Calculated properties

When Li2CaGeSe4 (I-42m) is calculated with PBEsol, the calculated VBM–CBM gap is 1.02 eV.

We ran HSE12s on CaLaMg4Cu4 (P-1) (on the lattice of CaScMg4Cu4) and found that its DOS within ~0.2 eV of E_F is 0.429 states/eV per atom.

We ran MACE-MPA-0 (machine-learned potential) on CoNi3Al4 (Pmmm) (+2% biaxial strain in the (100) plane) and found that its strain energy E_s is 5.695 meV per atom and its average in-plane stress (tensile positive) is 3.834 GPa.

We ran SevenNet-l3i5 (machine-learned potential) on double perovskite La2FeCoO6 (R-3) and found that its volume per atom is 12.1 Å³/atom.

We ran HSE06 on InAl3PAs3 (Pmm2) (-2.4% uniaxial strain along [001]) and found that its calculated E_g (direct) is 1.960 eV, its strain energy E_s is 3.072 meV per atom and its uniaxial stress σ (positive in tension) is -1.691 GPa.

When Cd3Be5S4Se4 (P3m1) is calculated with HSE06, the calculated VBM–CBM gap is 1.72 eV.

We ran HSE06 on Pb2TiO3F2 (P4/nmm) and found that its calculated VBM–CBM gap is 3.87 eV.

When Al2B2P3N (P3m1) is calculated with r2SCAN+SOC, the volume per atom is 13.3 Å³/atom.

We ran r2SCAN+D3(BJ) on TaW3Se6Te2 (P-6m2) and found that its cell parameter a is 3.352 Å, its c-axis length is 27.00 Å, its crystallographic density D_x is 9.237 g/cc and its mean nearest-neighbour distance is 2.601 Å.

When AuCuPS4 (I-4) is calculated with PBEsol, the volume per atom is 20.7 Å³/atom.

As measured, InBi (P4/nmm) has a volume of 29.88 Å³/atom (diffraction). We ran mBEEF on InBi (P4_2/mnm) and found that its volume per atom is 40.4 Å³/atom.

We ran HSE06+D3(BJ) on C3H9ISn (P2_1/m) (at 4.5 GPa) (remark: doubtful: the cell isn't fully relaxed) and found that its volume per atom is 10.0 Å³/atom.

When Cu2CdGeTe4 (I-42m) (+4.5% shear strain between [110] and [001]) is calculated with r2SCAN, the strain energy E_s is 5.503 meV per atom and the τ is 1.355 GPa.

We ran HSE06 on In2Ge2O5 (P-3m1) and found that its calculated E_g (direct) is 1.204 eV and its median photon energy of the optical transitions is 5.348 eV.

In experiments on C10H8N2S2 (P21/c) at ambient pressure, the volume is 10.94 Å³/atom (153 K, diffraction). We ran rVV10 on C10H8N2S2 (P2_1/c) (at 1 GPa) and found that its volume per atom is 9.9 Å³/atom.

We ran r2SCAN+D3(BJ) on Cd5Hg3Se6Te2 (R3m) and found that its calculated VBM–CBM gap is 0.00 eV.

In experiments on Pu (P21/m), the volume is 20.03 Å³/atom (diffraction). We ran PBEsol on bcc Pu (remark: not the ground state; doubtful) and found that its volume per atom is 24.7 Å³/atom.

When WMn4Al (F-43m) is calculated with PBEsol, the DOS within ~0.2 eV of E_F is 1.347 states/eV per atom, the spin polarization near the Fermi level is 0.16 %, the shear modulus (VRH average) is 92.19 GPa, the E_Hill is 244.9 GPa, the C11 is 345.1 GPa and the C12 is 183.8 GPa.

We ran PBEsol on FeGa3 (P4_2/mnm) and found that its calculated VBM–CBM gap is 0.37 eV.

We ran r2SCAN+D3(BJ) on Zr4N4AtI3 (Fmm2) and found that its volume per atom is 24.5 Å³/atom.

When Sc2TiInO6 (R3) (at 6 GPa) is calculated with LDA (remark: doubtful: the smearing may have much effect on the result), the net spin moment is 0.07 μ_B/atom.

When La2CoSiGe (Cm) (-0.8% uniaxial strain along [100]) is calculated with PBEsol, the DOS within ~0.2 eV of E_F is 0.823 states/eV per atom, the strain energy E_s is 0.348 meV per atom and the uniaxial stress σ (positive in tension) is -0.641 GPa.

We ran M06-SX on BaLaFeTaO6 (I-4) (-2.4% uniaxial strain along [100]) and found that its largest single-site spin moment (m_max) is 3.694 μB.

When Pt2Cu3Au3 (Pm) (Pm order with 33% unlike pairs) is calculated with LDA, the calculated VBM–CBM gap is 0.00 eV.

When Ge2PbC2 (C2/m) is calculated with r2SCAN, the enthalpy of formation is 0.72 eV/atom.

We ran r2SCAN on Ca2ZnWO6 (I4/m) and found that its absorption edge at α = 10 μm⁻¹ is 3.660 eV, its R(589 nm) is 15.73 %, its optical constant n at 589 nm is 2.314, its absorption index k at 589 nm is 0.000, its optical constant n at 193 nm is 1.683 and its absorption index k at 193 nm is 0.524.

When Ag3Au3In2 (C2) (+3% biaxial strain in the (001) plane, other dimensions held) is calculated with r2SCAN, the mean nearest-neighbour distance is 2.959 Å, the minimum first-shell coordination distance d_min of In is 2.944 Å and the maximum first-shell In–neighbour separation r_max is 3.089 Å.

We ran HSE06 on Na3BrI2 (Imm2) (remark: doubtful) and found that its hole conductivity effective mass (directional harmonic mean) is 1.879 mₑ.

We ran HSE06 on CaPtPd2 (P4/mmm) and found that its lowest Γ-point phonon frequency excluding acoustic modes (imaginary reported as negative) is 115.2 cm⁻¹.

We ran PET-MAD-S 1.6 (machine-learned potential) on Sr4AuZn3 (Pmm2) (-2% biaxial strain in the (001) plane) and found that its strain energy E_s is 1.192 meV per atom and its average in-plane stress (tensile positive) is -0.350 GPa.

We ran AM05 on V5RuGe2 (P-4m2) (-0.8% uniaxial strain along [100]) and found that its DOS within ~0.2 eV of E_F is 0.561 states/eV per atom.

When tetragonal HfO2 (-0.8% uniaxial strain along [110]) is calculated with HSE06 (remark: doubtful), the hole conductivity effective mass (directional harmonic mean) is 1.158 mₑ.